Simulation summary

[rev-vdW-DF2] Bi2Te3 (R-3m), two-dimensional structure, 2-layer slab: calculated energy gap = 0.53 eV; vs lab value: Bi2Te3 (R-3m): band gap = 0.1 eV (film, 2 layers, Scanning tunnelling spectroscopy)
[DFT-PBEsol] TaNb2CN2 (Imm2): calculated energy gap = 0.00 eV
[DFT-HSE06] InGa2Al2As5 (Cm): calculated energy gap = 1.33 eV
[PBE0@PBE] CdZnW2O8 (P2): calculated energy gap = 5.40 eV
[DFT-PBEsol] FePb2TaO6 (Fm-3m): calculated energy gap = 0.24 eV
[rSCAN] Al3PN2 (Cmc21): calculated energy gap = 3.00 eV
[DFT-PBEsol] Tl3AsS3 (R3m): calculated energy gap = 0.68 eV
[DFT-PBEsol] GeSiC2 (R3m), (11-20) surface, 7.9 Å film, hydrogen-capped: calculated energy gap = 2.07 eV
[DFT-r2SCAN] CrAs(010) surface (Pnma), 5.4 Å thin film: calculated energy gap = 0.00 eV; vs lab value: bulk CrAs (MnP type, Pnma): band gap = 0 eV (a metal, no gap)
[DFT-PBEsol] PtPdGeSi(010) surface (Pmc2_1), 6.1 Å thin film: calculated energy gap = 0.00 eV
[DFT-PBEsol] ordered Ga0.2Al0.8Sb(100) surface (Imm2), 8.7 Å thin film: calculated energy gap = 0.63 eV; vs lab value: Ga0.2Al0.8Sb (alloy, F-43m): band gap = 1.49 eV (300 K, cast ingot, p-type 8.6e17 to 2.8e18 cm-3, optical)
[HSE03] Ta2O5 (Cmmm): calculated energy gap = 3.39 eV; vs lab value: Ta2O5 (phase not stated): band gap = 4.0 eV (n-type)
[DFT-PBE] PtTe2, thin film exposing the (10-10) face, about 14 Å thick, with sulfur in place of the outermost tellurium: calculated energy gap = 0.00 eV
[PBE0] Cd4STeSe2 (Pm): calculated energy gap = 2.12 eV
[WC] rock-salt HfN(001) surface (Fm-3m), 11.2 Å thin film: calculated energy gap = 0.00 eV; vs lab value: bulk HfN (Fm-3m): band gap = 0 eV (a metal, no gap)
[HSE06@PBE] CdCl2 (R-3m): calculated energy gap = 4.81 eV; vs lab value: band gap = 6.4 eV (single crystal, near-normal-incidence reflectance)